Simulation summary

| Compound | Space group | Functional | Result | expt. |
|---|---|---|---|---|
| Th2Se5 | Pbcn | r2SCAN+rVV10 | r2SCAN-BTE phonon thermal conductivity at 300 K, maximised over all directions 1.71 W/m·K | - |
| tetragonal In3 Se4 | I$\bar{4}$2m | r2SCAN+rVV10 | ρ 5.13 g/cc; formation energy with respect to competing phases 103 meV/atom; atomization energy per atom 3.24 eV per atom; density of states at the Fermi energy 0.31 per eV per atom | - |
| tetragonal H4 V2 Zr1 | I4$_{1}$/a | DFT-r2SCAN | ΔE$_{f}$ -0.38 eV per atom | - |
| BeSnP2 | I-42d | derived from AMSET without the carriers' screening of phonons (r2SCAN's bands fitted to HSE06's, with spin-orbit coupling), and from the phonons' Boltzmann equation (r2SCAN+rVV10) | n-type zT_max at 600 K with κ$_{lat}$ extrapolated from 300 K 0.089 | - |
| tetragonal strontium gallium tantalate (Sr$_{2}$GaTaO$_{6}$) | P4/mcc | DFT-r2SCAN | cell volume per atom 12.3 Å³ per atom | Sr2GaTaO6 (I4/m): volume = 12.27 Å³/atom (298 K, diffraction) |
| tetragonal Ge1 Si3 | I$\bar{4}$2d | DFT-r2SCAN | ρ 3.14 g/cc; formation energy with respect to competing phases 6 meV/atom; atomization energy per atom 4.46 eV per atom | - |
| trigonal Al1 Co2 Na3 O6 | P$\bar{3}$m1 | r2SCAN+U | high-frequency dielectric constant 4.16; lowest zone-centre optical mode frequency 78 1/cm; max. Gamma-point phonon frequency (incl. LO/TO splitting) 818 1/cm; lowest IR-active phonon frequency 207 1/cm; static birefringence 0.678 | - |
| triclinic In2 N1 Sr6 | P$\bar{1}$ | DFT-r2SCAN | cell volume per atom 34.7 Å³ per atom | - |